First-principles data

HSE predicts that SmCo2Si2 (space group I4/mmm) has a magnetic moment per atom of 1.16 μB/atom. GGA-PBEsol gives the (010) surface of BaCaFeN2 (space group C2/m) (4.9 Å film) (remark: not the ground state) a magnetic moment per atom of 0.39 μB/atom. r²SCAN predicts that orthorhombic EuF3(100) surface (9.9 Å thick layer) has a magnetic moment per atom of 1.50 μB/atom. HSE predicts that the (110) surface of Rb3CrH6 (space group Fm-3m) (6.2 Å film) has a magnetic moment per atom of 0.30 μB/atom. BLYP+SOC gives Ni3Pd (space group P4/mmm) a magnetic moment per atom of 0.51 μB/atom. When Ni0.75Pd0.25 (alloy, Fm-3m) is measured, the saturation moment per atom is 0.59 μB. PBEsol+SOC predicts that Ni2HoB2C (space group I4/mmm) has a magnetic moment per atom of 0.58 μB/atom. In the lab, Ni2HoB2C (I4/mmm) shows a saturation moment per atom of 1.667 μB (single crystal, in a saturating field, 2 K, SQUID magnetisation). r²SCAN gives NiPt3Co4(010) surface (space group Immm) (7.5 Å thick layer) a magnetic moment per atom of 1.27 μB/atom. r²SCAN predicts that Co5Fe (space group Cmmm) has a magnetic moment per atom of 1.98 μB/atom. r²SCAN gives Pd2Co (space group Immm) a magnetic moment per atom of 0.92 μB/atom. BLYP gives CoIr2Ru(110) surface (space group P4/mmm) (7.5 Å thick layer) (remark: doubtful) a magnetic moment per atom of 0.33 μB/atom. r²SCAN gives CuAgCo2(11-20) surface (space group R-3m) (5.2 Å thick layer) a magnetic moment per atom of 0.97 μB/atom. HSE predicts that Mn2YSi2(100) surface (space group I4/mmm) (5.8 Å thick layer) has a magnetic moment per atom of 1.39 μB/atom.